C2H6N8O3Pb (P21/c): theory against experiment

### Volume
| source | value | notes |
|---|---|---|
| r2SCAN+rVV10 | 10.33 Å³/atom | calculated |
| lab | 10.95 Å³/atom | 296 K, diffraction |